## MnCoZrSi2 (I-4m2)
optB86b-vdW+SOC results
net magnetic moment μ: 0.31 μB/atom

## GaBiAg2S4 (#121)
GW (G0W0 from r²SCAN) results
theoretical Eg: 1.35 eV

## PdAg2O2 (#71)
r²SCAN results
a-axis lattice constant: 3.014 Å
unit-cell edge length b: 4.557 Å
c: 9.935 Å
D_calc: 8.620 g/cc
average distance from each atom to its closest neighbor: 2.140 Å
distance from silver to the closest atom in its first coordination shell: 2.279 Å
measured: a = 3.008, b = 4.555, c = 9.898 Å (diffraction, on the paper's own axes)

## Au2Pd9Mn (#123)
GGA-PBEsol results
a-axis lattice constant: 3.904 Å
c: 11.69 Å
D_calc: 13.11 g/cc
average distance from each atom to its closest neighbor: 2.733 Å

## Ti3Sr2BaO9 (#123), ε_biax = +2% in the (100) plane
MACE-MPA-0 (machine-learned potential) results
cell volume per atom: 12.9 Å³ per atom

## Li3BiSe4 (I-42m)
PET-OMat-S (machine-learned potential) results
stiffness matrix element C44: 10.90 GPa
Voigt-Reuss-Hill Poisson ratio ν_VRH: 0.341
longitudinal wave speed cL in a polycrystal: 2.877 km/s
transverse sound velocity vt of the polycrystalline aggregate: 1.412 km/s
θD from the mean sound velocity: 158.0 K

## InGaB4As6 (Cm), -2% uniaxial strain along [001]
HSE results
theoretical minimum direct energy gap: 1.020 eV
strain energy per atom: 4.789 meV/atom
uniaxial stress σ (positive in tension): -4.405 GPa

## InAlNi2Ta2 (#115)
r²SCAN results
Hill shear modulus: 93.16 GPa
isotropic Young's modulus in the Voigt–Reuss–Hill (VRH) scheme: 235.6 GPa
stiffness matrix element C11: 290.9 GPa
stiffness matrix element C12: 110.9 GPa
stiffness matrix element C13: 98.59 GPa

## Ga2InB2P5 (#160)
MACE-MPA-0 (machine-learned potential) results
lowest zone-centre optic mode frequency (negative when imaginary): 47.54 1/cm

## As5P, 2D slab, both in-plane lattice constants changed by +0.75%
HSE results
remark: doubtful
ionization potential (IP): 4.43 eV

## AgSrTeI (#129)
LMBJ results
theoretical Eg: 1.00 eV

## Pb3Hg2S4Se (#119)
r²SCAN results
remark: doubtful
electron band mass: 1.03 mₑ

## ZnMoO2 (#166)
mBEEF results
remark: doubtful: it includes the strain energy of another functional's geometry
E_f: -1.29 eV atom⁻¹

## Cd3BN3 (#123)
HSE results
electronic density of states near the Fermi level (within about 0.2 eV): 0.052 states/eV per atom

## YFe2O6 (P-31m)
r²SCAN results
maximum atom-resolved spin moment: 2.062 μB

## Sc4O3 (#139), same cell size and shape as Y4O3
r²SCAN results
average distance from each atom to its closest neighbor: 2.376 Å
mean first-shell distance at the Sc site: 2.415 Å

## PtTiHfS6 (#156)
r²SCAN+D3(BJ) results
E_f: -1.31 eV atom⁻¹

## Cu2LiSc2 (#139)
MACE-MPA-0 (machine-learned potential) results
bulk modulus B0: 55 GPa

## CuCoY4S2 (#38), ε_biax = +3% in the (001) plane
WC results
electronic density of states near the Fermi level (within about 0.2 eV): 0.621 states/eV per atom
strain energy per atom: 20.52 meV/atom
direction-averaged in-plane stress σip (positive for tension): 4.966 GPa

## RhNb8 (#139)
MACE-MPA-0 (machine-learned potential) results
stiffness matrix element C44: 22.37 GPa
Voigt-Reuss-Hill Poisson ratio ν_VRH: 0.408
longitudinal wave speed cL in a polycrystal: 5.331 km/s
transverse sound velocity vt of the polycrystalline aggregate: 2.105 km/s
θD from the mean sound velocity: 272.8 K

## Hf4TeSe3 (#5), ε_biax = -0.8% in the (010) plane
SCAN+rVV10 results
cell volume per atom: 19.7 Å³ per atom

## Y4SrSe5 (#166)
PET-OMAD-S (machine-learned potential) results
stiffness matrix element C44: 58.33 GPa
Voigt-Reuss-Hill Poisson ratio ν_VRH: 0.316
longitudinal wave speed cL in a polycrystal: 4.434 km/s
transverse sound velocity vt of the polycrystalline aggregate: 2.300 km/s
θD from the mean sound velocity: 265.4 K

## potassium hexafluoropalladate(IV) (K2PdF6) (#225)
GGA-PBEsol results
electron band mass: 1.98 mₑ

## Ca2CoNi3 (C2/m)
GGA-PBEsol results
average distance from the Ni site to its 12 nearest neighbors: 2.712 Å